First-principles data

Compound; Symmetry; System; lab value; Theory; Remark; Result
CdHg₄ZnS₆; Cm, monoclinic; neutral Cuᵢ, 36-atom supercell; -; HSE06; -; "calculated widest gap near the Fermi level 0.906 eV; calculated gap between filled and empty levels 0.000 eV"
Pb₄S₃Te; Pm, monoclinic; neutral Teᵢ, 32-atom supercell; -; MVS; -; "calculated widest gap near the Fermi level 0.661 eV; calculated gap between filled and empty levels 0.661 eV"
monoclinic Gd₂O₃; -; Ca_Gd (site 2 of 3), substitution level 1/12; Gd2O3 (C2/m): optical gap = 5.1 eV (roughly, at an unstated temperature, by electron energy-loss spectroscopy, on a thinned polycrystal); PBEsol; -; "calculated widest gap near the Fermi level 2.875 eV; calculated gap between filled and empty levels 0.000 eV"
CuIn₂Se₃Cl; P1, triclinic; neutral V_In (site 2 of 2), 35-atom supercell; -; HSE06; doubtful; calculated widest gap near the Fermi level 1.099 eV
Sc4N2Se3; C2/m; neutral Sc vacancy (11-fold site), 27-atom cell; -; r2SCAN; -; "calculated widest gap near the Fermi level 1.074 eV; calculated gap between filled and empty levels 0.000 eV"
Ca2CrTaO6; C2/m; neutral Cr-on-Ca antisite, 40-atom cell; -; HSE06; not the ground state; "calculated widest gap near the Fermi level 3.066 eV; calculated gap between filled and empty levels 3.066 eV; net spin moment of the cell 16 μB; largest spin moment on one atom 3.331 μB"
HfPt4S4Se6; Cm; -; -; HISS+SOC; -; "calculated widest gap near the Fermi level 1.181 eV; calculated gap between filled and empty levels 1.181 eV"
NaSO2Br; P21/m; neutral S-on-Br antisite, 30-atom cell; -; LDA; -; "calculated widest gap near the Fermi level 0.641 eV; calculated gap between filled and empty levels 0.546 eV"
CdHg₄Zn₃Te₈; Cmm2, orthorhombic; -; -; HSE06; -; "calculated widest gap near the Fermi level 0.831 eV; calculated gap between filled and empty levels 0.831 eV"
Ca₃GeS₄; Pmm2, orthorhombic; Te_S (next to 2 Ca and 4 Ge), substitution level 1/16; -; GW (G0W0@r²SCAN); -; "calculated widest gap near the Fermi level 1.743 eV; calculated gap between filled and empty levels 1.743 eV"
post-perovskite MgGeO₃; -; P_O (4-fold site), substitution level 1/18; undoped MgGeO3 (Pbca): optical gap = 5.68 eV (polycrystal, 295 K, diffuse reflectance); GW (G0W0@r²SCAN); -; "calculated widest gap near the Fermi level 2.356 eV; calculated gap between filled and empty levels 2.356 eV"
MgCd₃Hg₃S₇; P1, triclinic; Al_Hg (site 1 of 3), substitution level 1/6; -; HSE06; -; "calculated widest gap near the Fermi level 1.538 eV; calculated gap between filled and empty levels 0.000 eV"
KMnCl₃; I4/mcm, tetragonal; -; KMnCl3 (α, Pnma): ordered moment = 4.6 μB (for Mn); HSE06; -; "calculated widest gap near the Fermi level 5.414 eV; calculated gap between filled and empty levels 5.414 eV; largest spin moment on one atom 4.530 μB"
Cd₅S₂Se₃; Cm, monoclinic; neutral V_Se (site 2 of 3), 30-atom supercell; -; HSE06; -; "calculated widest gap near the Fermi level 1.715 eV; calculated gap between filled and empty levels 1.715 eV"
Mg₂CuInSe₄; Cm, monoclinic; -; -; HSE06; -; "calculated widest gap near the Fermi level 1.014 eV; calculated gap between filled and empty levels 1.014 eV"
LiH₃NI; P2₁, monoclinic; -; -; rVV10; -; "calculated widest gap near the Fermi level 3.790 eV; calculated gap between filled and empty levels 3.790 eV"
Ag2BiO3; Pnn2; Au substituting for Ag (3-fold site), 1 in 8; Ag2BiO3 (Pnn2): optical gap = 1.25 eV (roughly, at an unstated temperature, by spectroscopic ellipsometry, on a polycrystal); SOGGA; -; "calculated widest gap near the Fermi level 1.139 eV; calculated gap between filled and empty levels 0.506 eV"
Cd2SeTe; Pmm2; S substituting for Se (site 2 of 3), 1 in 6; -; CAM-B3LYP; -; "calculated widest gap near the Fermi level 3.668 eV; calculated gap between filled and empty levels 3.668 eV"
chalcopyrite AgInTe₂; -; Bi_Te, substitution level 1/16; undoped AgInTe2 (I-42d): band gap = 1.03 eV; HSE06; -; "calculated widest gap near the Fermi level 0.498 eV; calculated gap between filled and empty levels 0.498 eV; net spin moment of the cell 1 μB; largest spin moment on one atom 0.332 μB"
Al₄P₃As; Amm2, orthorhombic; neutral Pᵢ, 32-atom supercell; -; HSE06; -; "calculated widest gap near the Fermi level 0.511 eV; calculated gap between filled and empty levels 0.000 eV"
Ga₂Al₄N₃P₃; Cm, monoclinic; Si_Ga (4-fold site), substitution level 1/4; -; HSE06; -; "calculated widest gap near the Fermi level 0.857 eV; calculated gap between filled and empty levels 0.000 eV"
InAl2NP2; Imm2; neutral P vacancy, 30-atom cell; -; HISS; -; "calculated widest gap near the Fermi level 0.802 eV; calculated gap between filled and empty levels 0.711 eV; net spin moment of the cell 1 μB; largest spin moment on one atom 0.120 μB"
In₅Al₃As₈; Pm, monoclinic; neutral V_In (site 2 of 5), 32-atom supercell; -; HSE06; doubtful: the moment doesn't fit the electron count, so bands are partly filled on this k-mesh; "calculated widest gap near the Fermi level 0.457 eV; calculated gap between filled and empty levels 0.000 eV; net spin moment of the cell 1.5 μB; largest spin moment on one atom 0.332 μB"
WMoS₃Se; -; neutral S_W in a sheet, 36-atom supercell; -; r2SCAN; -; "calculated widest gap near the Fermi level 0.525 eV; calculated gap between filled and empty levels 0.525 eV"
NaSrCuF6; P312; -; -; DD-r²SCANH; doubtful; calculated widest gap near the Fermi level 7.563 eV
BaGaAlS4; P4/nbm; neutral Ga-on-Al antisite, 28-atom cell; -; HSE06; -; "calculated widest gap near the Fermi level 3.799 eV; calculated gap between filled and empty levels 3.799 eV"
BaMg2P2; I4/mmm; Si substituting for P, 1 in 18; -; DSH; -; "calculated widest gap near the Fermi level 0.881 eV; calculated gap between filled and empty levels 0.881 eV; net spin moment of the cell 1 μB; largest spin moment on one atom 0.296 μB"
HgGaTeI; -; Zn_Ga in a sheet, substitution level 1/9; -; PBEsol; -; "calculated widest gap near the Fermi level 1.117 eV; calculated gap between filled and empty levels 0.000 eV"
Rb₂ThPbS₄; P2/m, monoclinic; Br_S (next to 1 Pb, 3 Rb and 2 Th), 12.5% Br-doped; -; HSE06; -; "calculated widest gap near the Fermi level 1.720 eV; calculated gap between filled and empty levels 0.852 eV; net spin moment of the cell 1 μB; largest spin moment on one atom 0.188 μB"
WAlO₄; C2/m, monoclinic; Ta_Al, 16.7% Ta-doped; -; DD-r²SCANH; -; "calculated widest gap near the Fermi level 1.909 eV; calculated gap between filled and empty levels 0.000 eV"
InGaSSe; C2/m, monoclinic; -; -; HSE06+D3(BJ); doubtful: it relaxed to a cell whose proportions differ from the given one's by over 8%; "calculated widest gap near the Fermi level 1.873 eV; calculated gap between filled and empty levels 1.873 eV"
Ti₅Pt₅Ge₃Si₂; Imm2, orthorhombic; neutral V_Pt (site 2 of 3), 30-atom supercell; -; r²SCAN-L; -; "calculated widest gap near the Fermi level 0.552 eV; calculated gap between filled and empty levels 0.552 eV"